We ran r2SCAN+rVV10 on KCa$_2$ScO$_4$ (potassium calcium scandium oxide) (space group No. 65) and found that its formation energy is -3.15 eV/atom.
We ran r2SCAN+rVV10, from the optical spectrum on ScTi$_2$PtN (scandium titanium platinum nitride) (space group No. 140) and found that its Drude plasma energy ħω_p is 2.39 eV.
We ran DFT (r2SCAN) on Li$_3$Zn intermetallic (space group No. 115) and found that its crystal density is 2.11 g/cm3, its crystal binding energy relative to isolated atoms is 1.64 eV/atom and its total density of states (TDOS) at E$_F$ is 0.38 per eV per atom.
When RaPb$_2$F$_6$ (radium lead fluoride) (space group No. 139) is calculated with r2SCAN+rVV10 (remark: without LO-TO splitting), the highest Γ-point phonon frequency is 333 cm^-1.
We ran DFT (r2SCAN) on Rb$_2$Zr$_5$Se$_6$S$_2$ (space group No. 164) and found that its α$_{sol}$ (flat surface) is 55 %, its plasmonic quality factor −ε$_1$/ε$_2$ at 633 nm is 0.38, its reflectivity at 633 nm is 42 %, its visible light transmission (VLT) at 10 nm film thickness is 59 %, its absolute reflectance anisotropy between polarizations at 633 nm is 38 points and its intermediate principal plasma energy normalized to the largest is 1.
When calcium hexafluoroplumbate(IV) (CaPbF$_6$) (space group No. 148) is calculated with r2SCAN+rVV10, the crystal density is 4.84 g/cm3, the decomposition energy ΔE$_d$ (compound minus competing phases) is 29 meV per atom and the crystal binding energy relative to isolated atoms is 4.26 eV/atom.
When ilmenite-type cadmium metatitanate is calculated with r2SCAN with independent particles and HSE06's gap, the independent-particle electronic dielectric constant is 4.74, the Abbe's number is 25.2, the difference in optical absorption threshold between polarizations is 0.02 eV, the theoretical maximum solar cell efficiency for a film 500 nm thick is 0.0 % and the abs. coeff. (589 nm) is 0.00 per μm.
When Rb$_4$Na$_2$Zn$_2$O$_5$ (rubidium sodium zinc oxide) (space group No. 12) is calculated with hybrid DFT (HSE06), the theoretical E$_g$ is 2.99 eV.
We ran DFT (r2SCAN) on Cu$_2$AuPSe$_4$ (space group No. 31) and found that its magnetization M is 0.00 μ_B/atom.
We ran DFT (r2SCAN) on SrPbS2 (space group R-3m) and found that its atomic volume is 27.3 Å^3/atom.
When K$_3$Ba$_2$Bi$_2$H (potassium barium bismuth hydride) (space group No. 119) is calculated with DFT (r2SCAN), the atomic volume is 38.3 Å^3/atom.
When Na$_2$SrSe$_2$ (sodium strontium selenide) (space group No. 164) is calculated with DFT (PBEsol), the atomic volume is 27.1 Å^3/atom.
When ScSeI (space group Pmmn) is calculated with r2SCAN, of the electrons alone, the birefringence magnitude is 0.412 and the refractive index is 2.461.
We ran r2SCAN+rVV10 on RbKTe2 (space group P63/mmc) and found that its formation energy is -1.00 eV/atom.
We ran r2SCAN, from the optical spectrum on CaMgAl$_4$ intermetallic (space group No. 216) and found that its Drude plasma energy ħω_p is 6.83 eV.
We ran DFT (PBEsol) on CaNiAl$_2$ intermetallic (space group No. 63) and found that its formation energy is -0.48 eV/atom.
We ran r2SCAN+rVV10 on Bi(BF$_4$)F$_2$ (space group No. 8) and found that its magnetization M is 0.00 μ_B/atom.
We ran r2SCAN+rVV10 on SbF3 (space group C2/c) and found that its theoretical E$_g$^dir is 4.94 eV.
We ran DFT (r2SCAN) on CsGaO$_2$ (cesium gallium oxide) (space group No. 61) and found that its magnetization M is 0.00 μ_B/atom.
When K$_2$ThO$_3$ (potassium thorium oxide) (space group No. 15) is calculated with hybrid DFT (HSE06), the theoretical E$_g$^dir is 5.26 eV.
We ran hybrid DFT (HSE06) on bismuth(III) chloride (BiCl$_3$) (space group No. 63) and found that its theoretical E$_g$ is 3.77 eV.
We ran hybrid DFT (HSE06) on calcium zirconium hexafluoride (CaZrF$_6$) (space group No. 11) and found that its theoretical E$_g$^dir is 8.38 eV.
We ran harmonic phonons (r2SCAN+U, with PBEsol+U's Born charges) on LiCo2O4 (space group P2/m) (element: Li) and found that its lowest ω$_{opt}$(Γ) (r2SCAN+U, < 0 if imaginary) is 155 cm^-1, its r2SCAN+U wavenumber of the highest optical mode at Γ excluding the non-analytical term is 639 cm^-1, its lowest vibrational frequency among modes that double the unit cell (r2SCAN with Hubbard U, negative for an unstable mode) is 48 cm^-1, its lowest phonon frequency ω$_{min}$ in r2SCAN+U (negative if imaginary, otherwise set to 0) is 0 cm^-1, its phonon ω$_{max}$ (r2SCAN+U) is 703 cm^-1 and its r²SCAN+U mean phonon frequency ⟨ω⟩ is 433 cm^-1.
When BSBr (space group No. 9) is calculated with r2SCAN+D4, the crystal density is 2.80 g/cm3 and the decomposition energy ΔE$_d$ (compound minus competing phases) is 76 meV per atom.
When NiAs-type IrTe (compare: mixture) is calculated with DFT (PBEsol), the PBEsol equilibrium volume is 19.93 Å^3/atom and the formation energy calculated with the PBEsol functional is 0.087 eV/atom. When it is measured, the volume is 18.09 Å³/atom (diffraction).
We ran DFT (r2SCAN) on LaPdSb$_2$ (lanthanum palladium antimonide) (space group No. 129) and found that its plasma energy ħω_p (r2SCAN) is 3.71 eV, its r2SCAN resistivity of a square wire of width 8 nm at 300 K is 94.5 μΩ-cm, its r2SCAN electron-phonon resistivity at 77 K in the Ziman approximation is 24.22 μΩ-cm, its r2SCAN phonon-limited TCR at 300 K is 0.34 % per K, its Drude mean free time of electrons at 300 K from the r2SCAN functional is 3.4 fs and its maximum-to-minimum directional resistivity ratio is 5.77.
When plumbous oxide (PbO) (space group No. 72) is calculated with DFT (r2SCAN), the magnetization M is 0.00 μ_B/atom.
We ran DFT-LDA on RbBiTi$_2$O$_6$ (rubidium bismuth titanium oxide) (space group No. 44) and found that its static ε$_r$ is 90.8.
When RbSbO2 (space group C2/c) (temperature: 300) is calculated with DFT (r2SCAN), the phonon thermal conductivity κ$_{ph}$ in the direction where it is highest, from the Boltzmann equation with r2SCAN at 300 K is 3.24 W m-1 K-1, the mean κ$_{lat}$ at 300 K with no phonon–isotope scattering (r2SCAN phonon BTE) is 1.79 W m-1 K-1, the relative weight of four-phonon processes in the scattering of heat-conducting phonons at 300 K (r2SCAN Boltzmann transport) is 18 % and the phonon mean free path at which the normalized cumulative κ$_L$ reaches 0.5 (BTE with r2SCAN, T = 300 K) is 11.8 nm.
We ran DFT (r2SCAN) on MgPd$_2$Sn$_2$ intermetallic (space group No. 115) and found that its magnetization M is 0.00 μ_B/atom.
We ran DFT (r2SCAN) on beta-tellurium(IV) oxide (space group No. 61) and found that its atomic volume is 15.9 Å^3/atom. Experimentally, TeO2 (Pbca) has a volume of 15.36 Å³/atom (diffraction).
We ran DFT (r2SCAN) on δ-tungsten monocarbide and found that its atomic volume is 10.4 Å^3/atom. As measured, WC (P-6m2) has a volume of 10.38 Å³/atom (diffraction).